First-principles data

MgCaCl₄ (C2/m), +2% uniaxial strain along [010], other dimensions held by r2SCAN+D4 (remark: doubtful: it includes the strain energy of another functional's geometry) -> energy relative to the unstrained cell 1.171 meV/atom
AlGa₂Sb₃ (C2/m), +2% biaxial strain in the (001) plane by DFT-LDA -> density of states within about 0.2 eV of the Fermi level 0.369 states/eV per atom
VCoKO₄ (Pnma) by r2SCAN meta-GGA -> magnetic moment 0.00 μB/atom
fcc Ta by optB88-vdW (remark: doubtful: it includes the strain energy of another functional's geometry) -> energy relative to the bcc structure 249.9 meV/atom
Zn₂PdTi (Fm3̄m) by DFT (PBEsol) -> calculated band gap 0.00 eV
GeSn2N4 (P21/m) by AM05 -> electron effective mass 0.14 m_e
ordered Ge₀.₂₅Si₀.₇₅O₂ (P4̄m2), at 6 GPa by HSE06@PBE -> calculated band gap 6.86 eV
InSc₅N₆ (C2/m), +3% biaxial strain in the (001) plane by DFT (PBEsol) -> calculated smallest direct gap 0.905 eV
NbGaSr₃O₇ (I4mm), +2% biaxial strain in the (001) plane by DFT-LDA -> calculated smallest direct gap 0.744 eV
V4CN3 (Pm-3m), -3.6% uniaxial strain along [001] by DFT (PBE) -> density of states within about 0.2 eV of the Fermi level 0.733 states/eV per atom
Ga₂PbO₄ (Cc) by DFT (PBE) -> lattice constant a 5.342 Å, lattice constant b 9.530 Å, lattice constant c 8.725 Å, density 6.141 g/cm³, mean distance to the nearest neighbour 1.926 Å, β of the conventional cell 90.01 °
AuAl₂ (I4/mcm), +1.5% biaxial strain in the (110) plane by EAM (force field) -> volume 18.8 Å³/atom [measured: unstrained AuAl2 (Fm-3m): volume 18.00 Å³/atom (diffraction)]
NbWTe₄, freestanding sheet, +4% biaxial strain in its plane by CHGNet 0.3.0 (machine-learned potential) -> energy relative to the unstrained cell -8.680 meV/atom, mean in-plane stress, positive in tension 0.372 N/m
Cs₂FI (R3̄m) by DFT (PBE) -> calculated band gap 3.58 eV
Hf₃N₂O₃ (Cmcm), +1.5% uniaxial strain along [001] by r2SCAN meta-GGA -> volume 13.9 Å³/atom
Zr₂NbO₆ (P3̄m1) by MACE-MPA-0 (machine-learned potential) -> bulk modulus 249 GPa